{"compound": "S1 Se1 Sn1", "system": "sheet", "method": "PBE+D3(BJ)", "remark": "doubtful", "ionization potential [eV]": 6.41}
{"compound": "B1 N1", "space_group": "P-6m2", "system": "sheet, thickness of 2 layers", "method": "PBE0", "remark": "doubtful", "ionization potential [eV]": 7.03}
{"compound": "ordered In0.6Al0.4As", "space_group": "R3m", "system": "(11-20) facet, 8.4 Å thick film", "method": "LDA", "ionization potential [eV]": 5.30}
{"compound": "As1 In3 P2", "space_group": "Imm2", "system": "(010) facet, 18.9 Å thick film", "method": "PW91", "ionization potential [eV]": 4.98}
{"compound": "ordered Zr0.25Ti0.75O2", "space_group": "Cmmm", "system": "(100) facet, 9.9 Å thick film", "method": "PBE", "ionization potential [eV]": 7.33}
{"compound": "HfO2", "space_group": "Pca21", "system": "(010) surface, 5.0 Å film", "method": "LDA", "ionization potential [eV]": 7.62}
{"compound": "Ga2TeS", "space_group": "R3m", "system": "sheet, 1 layer", "method": "SCAN", "remark": "doubtful", "ionization potential [eV]": 5.69}
{"compound": "YBiSSe2", "space_group": "R3m", "system": "sheet, 2 layers", "method": "PBE+D3(BJ)", "remark": "doubtful", "ionization potential [eV]": 4.73}
{"compound": "chalcopyrite CuInSe2", "system": "(110) facet, 6.1 Å thick film", "method": "LDA", "ionization potential [eV]": 5.46, "measured": "CuInSe2 (I-42d): ionisation energy 5.65 eV (single crystal, (011) face, photoelectron spectroscopy)"}
{"compound": "α-quartz SiO2", "space_group": "P3_221", "system": "(0001) facet, 5.5 Å thick film", "method": "PBE", "ionization potential [eV]": 8.33, "measured": "SiO2 (amorphous): ionisation energy 9.4 eV"}
{"compound": "Pt1 Se1 Te1", "space_group": "P3m1", "system": "(11-20) facet, 3.9 Å thick film", "method": "PBEsol", "ionization potential [eV]": 4.73}
{"compound": "hexagonal Na3Sb", "space_group": "P63/mmc", "system": "(0001) surface, 9.5 Å film", "method": "SCAN", "ionization potential [eV]": 2.92, "measured": "Na3Sb (P63/mmc): ionisation energy 3.1 eV (film, photoelectric threshold energy, photoemission threshold)"}
{"compound": "Mg2Hg2ZnTe5", "space_group": "Cm", "system": "(010) surface, 9.0 Å film", "method": "WC", "ionization potential [eV]": 5.33}
{"compound": "hexagonal diamond Si", "system": "(11-20) facet, H-capped slab of thickness 11.4 Å", "method": "PW91", "ionization potential [eV]": 4.78}
{"compound": "GeSiO4", "space_group": "I41md", "system": "(110) surface, 8.6 Å film", "method": "PBEsol", "ionization potential [eV]": 8.48}
{"compound": "InGaNAs", "space_group": "P3m1", "system": "(11-20) surface, 7.2 Å film", "method": "PBEsol", "ionization potential [eV]": 4.67}